AlIn6P4As3 (R3m); HSE; atomic volume 26.1 A^3/atom
HfZr2B2 (C2/m); r²SCAN; atomic volume 16.9 A^3/atom
BiMgSbF12 (P1), +1.5% biaxial strain parallel to (001); r2SCAN+rVV10; atomic volume 13.2 A^3/atom
Ti-V compound Ti2V (Cmcm); r2SCAN+SOC; atomic volume 15.8 A^3/atom
Be2Cd3SeS4 (Cm); r²SCAN; atomic volume 21.0 A^3/atom
L11 CuPt; GGA-PBEsol; atomic volume 13.4 A^3/atom
In4As2NP (Cm), under uniaxial strain of +3% in the [001] direction; MACE-MPA-0 (machine-learned potential); atomic volume 24.9 A^3/atom
Ir2InGa (P4/mmm); AM05; atomic volume 15.1 A^3/atom
LaSi2NbO8 (I-4m2); GGA-PBEsol; atomic volume 11.8 A^3/atom
ScPdSi (scandium palladium silicide) (P-6m2); GGA-PBEsol; atomic volume 16.2 A^3/atom
CsRbBr2 (cesium rubidium bromide) (P-3m1), 2:2 superlattice; r²SCAN; atomic volume 44.9 A^3/atom
Ta2O5 (tantalum(V) oxide) (Pmmn), +1.6% biaxial strain parallel to (100); GGA-PBEsol; atomic volume 14.0 A^3/atom; vs expt.: unstrained Ta2O5 (Pmmm): volume = 12.73 Å³/atom (diffraction)
LaOsGe3 (lanthanum osmium germanide) (I4mm); GGA-PBEsol; atomic volume 19.7 A^3/atom
antiperovskite SnCa3O, +0.75% biaxial strain parallel to (111); HSE; atomic volume 22.8 A^3/atom; vs expt.: unstrained SnCa3O (Pm-3m): volume = 22.59 Å³/atom (diffraction)
Ti2Si (titanium silicide) (P6_3/mmc); PET-OMat-S (machine-learned potential); atomic volume 15.1 A^3/atom
Zn2GeO4 (zinc orthogermanate) (Cmc2_1); GGA-PBEsol; atomic volume 9.6 A^3/atom; vs expt.: Zn2GeO4 (R-3): volume = 13.41 Å³/atom (diffraction)
Y2ZnAl6 (C2/m); HSE; atomic volume 19.2 A^3/atom
Sr2Ca2SiGeO8 (C2); HISS; atomic volume 14.3 A^3/atom
ZnPdLa2As2O2 (P-4m2), +0.8% biaxial strain parallel to (110); GGA-PBEsol; atomic volume 18.3 A^3/atom
InGa3P4 (indium gallium phosphide) (P3m1), -1.2% biaxial strain parallel to (10-10); HSE; atomic volume 21.3 A^3/atom
Ti4ZnCoN2 (titanium zinc cobalt nitride) (Amm2), -1.2% biaxial strain parallel to (010); HISS; atomic volume 11.5 A^3/atom
RbLuS2 (rubidium lutetium sulfide) (P6_3/mmc); SOGGA; atomic volume 25.0 A^3/atom; vs expt.: RbLuS2 (R-3m): volume = 26.25 Å³/atom (293 K, diffraction)
Ta-Ni-Ir compound Ta10NiIr (P-1); HSE; atomic volume 17.1 A^3/atom
HfZrW2V4Ge4 (I4mm); vdW-DF3-opt2; atomic volume 15.3 A^3/atom